Computed values

We ran PBEsol+DMFT on a 2D slab of RuI3 (space group P-31m) (thickness of 2 layers) and found that its computed electronic band gap is 0.00 eV.
When CuInTe2 (space group Fdd2) is calculated with CAM-B3LYP, the computed electronic band gap is 3.41 eV. When CuInTe2 (I-42d) is measured, the band gap is 0.96 eV.
When the Cd3Zn2Te5(010) surface (space group Cm) (d_slab = 6.7 Å) is calculated with DFT-r2SCAN, the computed electronic band gap is 2.01 eV. In experiments on Zn0.40Cd0.60Te (alloy, F-43m), the band gap is 1.84 eV (film, 4.5 K, exciton photoluminescence plus binding energy).
We ran B3PW91 on In3AlSbAs3 (space group Amm2) and found that its computed electronic band gap is 0.88 eV.
We ran DFT-r2SCAN on the (11-20) surface of Sc3HfPd4 (space group R-3m) (9.3 Å film) and found that its computed electronic band gap is 0.00 eV.
When the Lu2O2Se(11-20) surface (space group P-3m1) (d_slab = 7.4 Å) is calculated with DFT-HSE06, the computed electronic band gap is 2.85 eV.
We ran DFT-PBEsol on the (110) surface of Si2CGe (space group Fmm2) (6.5 Å film) (remark: doubtful: the gap is so narrow that the bands may be crossed or inverted) and found that its computed electronic band gap is 0.12 eV.
We ran r2SCAN+D3(BJ) on the BaIrSbO6(11-20) surface (space group P312) (d_slab = 8.0 Å) (remark: doubtful: the gap is so narrow that the bands may be crossed or inverted) and found that its computed electronic band gap is 0.10 eV.
We ran DFT (LDA) on a sheet of TaTe3 (space group P21/m) (2 layers) and found that its computed electronic band gap is 0.00 eV.
We ran HSEsol+SOC on the Ag2AuVS4(100) surface (space group I-42m) (d_slab = 5.5 Å) and found that its computed electronic band gap is 1.66 eV.
When MgYAu2 (space group P4/mmm) is calculated with WC, the computed electronic band gap is 0.00 eV.
When In2Si2O7 (space group C2/m) is calculated with DFT-r2SCAN, the computed electronic band gap is 3.60 eV.
When the ScZr4In(010) surface (space group Cmmm) (d_slab = 7.1 Å) is calculated with mBEEF, the computed electronic band gap is 0.00 eV.
We ran r2SCAN+D3(BJ) on a 2D slab of InClBr2 (space group P1) (thickness of 2 layers) and found that its computed electronic band gap is 3.57 eV.
We ran HISS on a 2D slab of H2P2ZrO6 (space group P-3) (1-layer-thick film) and found that its computed electronic band gap is 7.60 eV.
When the (101) surface of Ti2Ru3Ga (space group P4/mmm) (11.5 Å film) is calculated with DFT-HSE06, the computed electronic band gap is 0.00 eV.